{"compound": "HfZrAg", "space_group": "P4/nmm", "method": "N12", "remark": "without LO-TO splitting", "top optical phonon [cm-1]": 194}
{"compound": "cubic perovskite SrNbO3", "system": "at 10 GPa", "method": "MS0", "volume [Å³/atom]": 12.6, "observed": "SrNbO3 (Pnma) at ambient pressure: volume = 13.07 Å³/atom (diffraction)"}
{"compound": "BaSrAl4Te4Se4", "space_group": "C222", "method": "r²SCAN", "mean electron mass [m_e]": 0.44}
{"compound": "CdCr2SnO6", "space_group": "R3", "method": "HSE06", "calculated band gap [eV]": 3.58}